Simulation summary

* Na₂HgS₂ (Pbca, orthorhombic): r2SCAN+rVV10 net magnetic moment μ 0.00 μ_B/atom
* BaSr3Bi2O (I4mm), temperature: 600, bands: hse06, carriers: electrons, doping: 19: phonons at Γ and the response to a field (r2SCAN+rVV10) DC dielectric constant specified in the AMSET settings 17.7, effective PO phonon energy ħω_PO 21 meV
* Hf₃CuSi₃(001) slab (C2/m, monoclinic): DFT-r2SCAN work function 4.83 eV
* Cu₂GaTe₃ (Cc, monoclinic): DFT-r2SCAN E_form -0.26 eV atom⁻¹
* MgGa2SnN4 (I-42m): PBEsol, with the gap widened to HSE06's high-frequency dielectric constant with the band gap corrected to the HSE06 value 5.4, static dielectric constant with the band gap corrected to the HSE06 value 10.0
* Rb₄BaF₅ (I4/m, tetragonal): DFT-r2SCAN E_form -2.87 eV atom⁻¹
* ZrSiS (P4/nmm, tetragonal), spin polarization neglected: DFT-r2SCAN computed bandgap energy 0.00 eV [expt.: ZrSiS (tetragonal layered, P4/nmm): band gap 0 eV (metallic, no gap)]
* KNa₂AgO₂ (Pnnm, orthorhombic): DFT-HSE06 computed direct band gap 3.25 eV
* Cr₄SnS₈ (F4̄3m, cubic): DFT-r2SCAN volume per atom 19.7 Å3/atom
* Co₂Pd (Pnma, orthorhombic): DFT-r2SCAN crystal density 10.02 g/cc, energy relative to competing phases 61 meV/atom, cohesive energy 4.47 eV atom⁻¹, electronic density of states at the Fermi level N(E_F) 0.64 per eV per atom
* Ca₂CoIn₈(111) slab (P4/mmm, tetragonal): DFT-r2SCAN (remark: perhaps lowered by a distortion) surface formation energy 0.76 J m⁻²
* BeCdGe₂P₄ (I4̄, tetragonal), temperature: 300, mass of: Cd, mass: 72.6: Boltzmann equation in r2SCAN+rVV10, with Cd's mass set to 72.6 average lattice thermal conductivity at 300 K (BTE, r2SCAN) with the atomic mass of one element changed 27.64 W/(m·K), lattice thermal conductivity along the most conductive direction at 300 K (BTE, r2SCAN, atomic mass of one element changed) 28.70 W/(m·K), minimum over directions of the lattice thermal conductivity κ_l at 300 K from r2SCAN Boltzmann transport with mass substitution on one element 25.53 W/(m·K), κ_L,max/κ_L,min at 300 K (r²SCAN, BTE, mass of one element modified) 1.12, orientationally averaged lattice thermal conductivity κ_l at 300 K with monoisotopic elements and mass substitution on one species (Peierls–Boltzmann equation, r2SCAN) 29.64 W/(m·K), r²SCAN BTE mode-averaged phonon linewidth normalized by frequency at 300 K with mass substitution on one element 0.45 %
* Sr₂Cu₂ZrS₅ (C2/m, monoclinic): DFT-HSE06 computed direct band gap 1.10 eV, computed electronic band gap E_g with SOC included 0.86 eV
* YNiIn (P6̄2m, hexagonal): r2SCAN+rVV10 volume per atom 19.8 Å3/atom
* V2IrC (P63/mmc): DFT-r2SCAN net magnetic moment μ 0.00 μ_B/atom
* CaCdO₂ (P4/mmm, tetragonal): DFT-r2SCAN κ_lat along the a axis at 300 K from the phonon Boltzmann equation in r2SCAN 12.58 W/(m·K), phonon thermal conductivity along b at 300 K from r²SCAN Boltzmann transport calculations 12.58 W/(m·K), κ_L along c at 300 K (r2SCAN-BTE) 10.81 W/(m·K), phonon mean free path at which the normalized cumulative κ_L reaches 0.5 (BTE with r2SCAN, T = 300 K) 141.2 nm, κ_L (avg., isotopically pure, 300 K, r2SCAN-BTE) 12.15 W/(m·K), relative weight of four-phonon processes in the scattering of heat-conducting phonons at 300 K (r2SCAN Boltzmann transport) 14.3 %
* CaCrF₆ (R3̄, rhombohedral): r2SCAN+U E_form -3.27 eV atom⁻¹
* CsCl-type MgRh (Pm-3m): r2SCAN+rVV10 G 68 GPa, modulus of elasticity 175 GPa
* Bi2MgSnO6 (P21/c): DFT-HSE06 computed bandgap energy 4.04 eV
* HfSnTe3 (Pnma): r2SCAN+rVV10 volume per atom 32.8 Å3/atom
* HfSiTe (P4/nmm, tetragonal): r2SCAN, from the optical spectrum free-carrier plasma frequency ω_p 3.37 eV
* GaAlSe3 (Cc): DFT-r2SCAN crystal density 4.39 g/cc, energy relative to competing phases 3 meV/atom, cohesive energy 3.65 eV atom⁻¹
* cubic double perovskite Ba₂ZnWO₆, temperature: 300: DFT-HSE06 BTE-predicted c-direction phonon thermal conductivity κ_ph at 300 K in HSE06 3.98 W/(m·K)
* Ga₂SnTe (I4̄2d, tetragonal): DFT-HSE06 computed direct band gap 0.57 eV, crystal density 5.33 g/cc, energy relative to competing phases 33 meV/atom